Calculated properties

- rhombohedral Zn5TeSe4 in R3m: G0W0 with spin-orbit coupling computed energy gap 1.52 eV
- KYBeF6 in P21/m: G0W0 with spin-orbit coupling computed energy gap 12.38 eV
- tetragonal InSn2Sb in I-42d: r2SCAN+rVV10 computed energy gap 0.00 eV
- orthorhombic Ti3Mo3B4 in Amm2: r²SCAN computed energy gap 0.00 eV
- cubic YPtBi in F-43m: r²SCAN computed energy gap 0.00 eV
- monoclinic YSb3S6 in P21/m: HSE computed energy gap 1.56 eV
- rhombohedral LiNO3 in R-3c: GW (G0W0@r2SCAN) computed energy gap 7.31 eV
- orthorhombic KCu2TaSe4 in Ama2: r2SCANh computed energy gap 2.52 eV
- rhombohedral PaV3O6 in R3: HSE computed energy gap 1.21 eV
- monoclinic Ca2Ta2O7 in P21: an optimally tuned hybrid with spin-orbit coupling computed energy gap 5.69 eV
- orthorhombic Ag2MnSiSe4 in Pmn21: r²SCAN computed energy gap 1.41 eV
- orthorhombic SrNiN in Pnma: r²SCAN computed energy gap 0.00 eV
- MgHgZn2Te4 in I-42m: HSE06 with spin-orbit coupling computed energy gap 1.58 eV
- NaLiCdO2 in P3m1: r²SCAN computed energy gap 1.49 eV
- triclinic Sr3Al3N5 in P-1: GW (G0W0@HSE06) computed energy gap 4.05 eV
- hexagonal LaMgAg in P-62m: revTPSS computed energy gap 0.00 eV
- monoclinic Sr2(O2)F2 in C2/m: HSE06+D3 computed energy gap 5.20 eV
- orthorhombic ThTe5 in Cmcm: HSE computed energy gap 0.00 eV
- monoclinic YPO4·2H2O in C2/c: G0W0 with spin-orbit coupling computed energy gap 9.28 eV
- rhombohedral PbNiF6 in R-3: HSE computed energy gap 2.93 eV
- Sm2Mn2Fe15 in R-3m: r²SCAN (remark: 4f levels left out) computed energy gap 0.00 eV
- hexagonal YInO3 in P63cm: HSE computed energy gap 3.60 eV; vs experiment: band gap = 3.8 eV (powder, diffuse reflectance edge)
- Ruddlesden–Popper Sr3Zr2O7 in Cmc21: G0W0 with spin-orbit coupling computed energy gap 6.01 eV
- cubic Cs2PdH6 in Fm-3m: r2SCANh computed energy gap 4.35 eV